Formula  Space group  Functional  B_0 [GPa]  lab value
Ti₉C₈  R-3, rhombohedral  DFT-r2SCAN  228  -
Ir₂Al₉  P2₁/c, monoclinic  DFT-r2SCAN  124  -
NbCoP  Pnma, orthorhombic  DFT-r2SCAN  247  -
Bi₄O₇  P-1, triclinic  DFT-r2SCAN  80  bulk modulus = 101 GPa (synchrotron powder XRD in a diamond anvil cell)
WOsB₄  Pmmn, orthorhombic  DFT-r2SCAN  336  -
ordered Hf₀.₇₅Zr₀.₂₅C  Pm-3m, cubic  DFT-r2SCAN  242  -
La5NSe4  C2/m  DFT-r2SCAN  75  -
RbZr₁₀O₄N₈  P2₁/m, monoclinic  DFT-r2SCAN  127  -
SrTi₃O₇  P2₁/m, monoclinic  DFT-r2SCAN  83  -
K₂Sr₁₄Ge₃Te₉  R3, rhombohedral  r2SCAN+rVV10  32  -
ordered LiGa₀.₂₅Al₀.₇₅O₂  C2, monoclinic  DFT-r2SCAN  99  -
LaY₂In₃O₉  P6₃cm, hexagonal  DFT-r2SCAN  151  -
olivine Mn₂GeO₄  -  r2SCAN+U  121  bulk modulus = 123 GPa (olivine, powder, 300 K, high-pressure synchrotron x-ray diffraction)
NbV₂C₂  R-3m, rhombohedral  DFT-r2SCAN  243  -
YbAl₃  P6₃/mmc, hexagonal  DFT-r2SCAN  69  YbAl3 (Pm-3m): bulk modulus = 91.3 GPa (polycrystal, 295 K, resonant ultrasound spectroscopy)
Ag₂CuPO₄  P1, triclinic  DFT-r2SCAN  79  -
BiMnO5  C2/c  r2SCAN+rVV10  35  -
NbCoSi  Pnma, orthorhombic  DFT-r2SCAN  235  -
MgNi₃B₂  P6₂22, hexagonal  DFT-r2SCAN  208  -
Sr₂SiO₄  Pnma, orthorhombic  DFT-r2SCAN  82  -
LiAg₂SbSeS₃  Cm, monoclinic  r2SCAN+rVV10  43  -
ordered Ba₀.₁Ca₀.₉Ir₂  R-3m, rhombohedral  DFT-r2SCAN  177  -
NiNb₂O₆  Pbcn, orthorhombic  r2SCAN+U  166  -
HgBeO₂  P1, triclinic  r2SCAN+rVV10  76  -